Simulation summary

| crystal | space group | case | functional | remark | result | lab value |
|---|---|---|---|---|---|---|
| CaAu₂GeS₂Se₂ | C2, no. 5 | -1.2% biaxial strain in the (100) plane | DFT-LDA | - | calculated energy band gap 1.05 eV | - |
| Sc₂PdSi₂ | C2/m, no. 12 | -1.2% uniaxial strain along [001] | MS0 | doubtful: the average over energy may be far from the value at the Fermi level itself, and can even change the other way | DOS near EF (about ±0.2 eV) 0.643 states/eV per atom | - |
| MgMnSe₂ | P4̄m2, no. 115 | - | DFT (PBEsol) | - | harmonic average of the effective mass of holes over crystal directions 0.348 m_e; shear modulus (VRH average) 13.68 GPa; Hill-averaged Young's modulus 37.75 GPa; stiffness matrix element C11 76.13 GPa; stiffness matrix element C12 35.74 GPa; stiffness matrix element C13 46.48 GPa | - |
| corundum-type Mg₄Ta₂O₉ | P3̄c1, no. 165 | P-3c1 order with 50% unlike pairs | HSE06 hybrid DFT | - | calculated energy band gap 5.91 eV | - |
| Gd₄SnPTe₂ | Imma, no. 74 | C2/m order with 46% unlike pairs | PET-OMat-S (machine-learned potential) | - | ΔHf -1.33 eV atom⁻¹ | - |
| AgS₂TaO₇ | Cmcm, no. 63 | +0.8% biaxial strain in the (100) plane | optB88-vdW | - | calculated min. direct gap 2.253 eV | - |
| NaCrS₂ | P3̄m1, no. 164 | - | MGGAC | - | total magnetic moment per atom 0.75 μB/atom | - |
| Ca3Ni2O6 | R-3c | - | DFT (PBEsol) | - | ΔHf -2.08 eV atom⁻¹ | - |
| Fe3Ni2 | P4/mmm | - | HSE06 hybrid DFT | - | total magnetic moment per atom 2.00 μB/atom | Fe0.6Ni0.4 (alloy, Fm-3m): saturation moment per atom 1.8 μB (experimental value quoted from Swartzendruber et al.) |
| LaRuMnSi₂ | I4̄m2, no. 119 | - | HSE06 hybrid DFT | - | DOS near EF (about ±0.2 eV) 0.248 states/eV per atom; spin polarisation in the vicinity of the Fermi level 21.26 %; largest local magnetic moment (spin contribution) 3.591 Bohr magnetons | - |
| Ag3InAl2Se6 | I-42d | - | DFT (PBEsol) | - | ΔHf -0.50 eV atom⁻¹ | - |
| Nb3MoSe2Te6 | P3m1 | -1.5% uniaxial strain along [1-100] | r2SCAN+rVV10 | - | lattice parameter along the a axis 3.555 Å; mass per unit volume 7.065 g cm⁻³; mean nearest-neighbour distance 2.722 Å; shortest Te nearest-neighbour distance 2.717 Å; maximum distance from Te to its first-shell neighbors 2.790 Å; average transverse strain 0.448 % | - |
| 6R-TaSe₂ | - | -1% uniaxial strain along [11-20] | r2SCAN+D3(BJ) | - | lattice parameter along the a axis 3.464 Å; cell length c 37.92 Å; mass per unit volume 8.622 g cm⁻³; mean nearest-neighbour distance 2.584 Å; shortest Ta nearest-neighbour distance 2.582 Å; maximum distance from Ta to its first-shell neighbors 2.597 Å | unstrained TaSe2 (2H, P63/mmc): density 8.66 g/cm³; unstrained TaSe2 (6R, R3m): a = 3.46 Å |
| VMo₂ | I4/mmm, no. 139 | - | r2SCAN meta-GGA | - | ΔHf -0.13 eV atom⁻¹ | - |
| Pb₂ZrSnO₆ | Pmm2, no. 25 | -1% biaxial strain in the (001) plane | AM05 | - | calculated min. direct gap 2.842 eV | - |
| Ta₅CoRu₅Pt | Imm2, no. 44 | - | r2SCAN meta-GGA | - | mass per unit volume 15.13 g cm⁻³; mean nearest-neighbour distance 2.622 Å; lattice parameter along the a axis 4.275 Å; cell parameter along the b axis 12.78 Å; cell length c 6.685 Å; mean first-shell distance ⟨R⟩ for the Ta site 2.750 Å | - |
| Hg₂Mg₃S₄Se | I4̄m2, no. 119 | - | DFT (PBEsol) | - | elastic Debye temperature θD 216.7 K | - |
| TiCo5Al4 | P4/mmm | +2% uniaxial strain along [110] | DFT (PBEsol) | - | lattice parameter along the a axis 2.903 Å; cell length c 13.97 Å; mass per unit volume 6.355 g cm⁻³; mean nearest-neighbour distance 2.456 Å; shortest Al nearest-neighbour distance 2.447 Å; maximum distance from Al to its first-shell neighbors 2.903 Å | - |
| Si₂Te₃ | P3̄1m, no. 162 | +0.75% shear strain between [1-100] and [11-20] | OFR2 | - | DOS near EF (about ±0.2 eV) 0.374 states/eV per atom | - |
| Cd₂Ga₂Sn₃ | P1, no. 1 | - | HSE06 hybrid DFT | - | calculated energy band gap 0.00 eV | - |
| Ga₂Al₂B₃As₇ | R3m, no. 160 | at 5 GPa | r2SCAN meta-GGA | - | ΔV/V0 -4.897 % | - |
| CuNbO₃ | P2₁/c, no. 14 | +2% biaxial strain in the (001) plane | mBJ | - | calculated min. direct gap 0.634 eV | unstrained CuNbO3 (C2/m): smallest direct gap 2.09 eV (powder, diffuse reflectance) |
| Ba₂NiP₂ | I4/mmm, no. 139 | at 2 GPa | PET-OMat-S (machine-learned potential) | - | cell volume per atom 29.9 Å^3/atom | - |
| AuCu3-type PuAl₃ | - | - | HSE03 | doubtful: the result may have an error that comes from the set-up or the analysis | largest local magnetic moment (spin contribution) 5.051 Bohr magnetons | - |
| BaCaHf₂O₆ | Pmm2, no. 25 | - | DFT-LDA | doubtful: it includes the strain energy of another functional's geometry | ΔHf -3.64 eV atom⁻¹ | - |
| Na₂H₄InO₄Cl | P4/nmm, no. 129 | - | GW (G0W0 from r2SCAN) | - | calculated energy band gap 6.25 eV | - |
| InB₃N₄ | Cm, no. 8 | - | r2SCAN meta-GGA | - | cell volume per atom 10.3 Å^3/atom | - |
| SrMnPb | P4/nmm, no. 129 | - | HISS | not the ground state | calculated energy band gap 0.00 eV | - |
| Sn2SSe3 | C2/m | C2/m order with 39% unlike pairs | rVV10 | - | ΔHf -0.24 eV atom⁻¹ | - |
| Fe4Co3Ni | I4/mmm | on the lattice of Fe4Co3Pt | DFT (PBEsol) | - | mean nearest-neighbour distance 2.471 Å; mean Ni-site bond distance (CN = 12) 2.573 Å | - |
| Cd₂SSe | P3m1, no. 156 | +2.25% shear strain between [11-20] and [1-100] | DFT (PBEsol) | - | harmonic average of the effective mass of holes over crystal directions 0.233 m_e; E_strain 0.633 meV/atom; τ_shear 0.345 GPa | - |
| Cs₂AuAs | Cmcm, no. 63 | - | DD-RSH-CAM | - | calculated energy band gap 1.79 eV | - |